DFT-r2SCAN gives tetragonal Hf2ZrPt4Sb4 [I-42m] (temp. 300 K) a lattice thermal conductivity along the a axis within a single 100 nm grain of 4.4 W/m-K, a single-grain lattice thermal conductivity κ_l (b axis, 100 nm grain) of 4.4 W/m-K and a c-axis lattice thermal conductivity of a single 100 nm grain of 3.5 W/m-K.
r2SCAN+U predicts that Ce2NCl3 [Ibam] has an atomic volume of 24.1 A^3/atom. In experiments on Ce2NCl3 (Ibam), the volume is 23.98 Å³/atom (293 K, diffraction).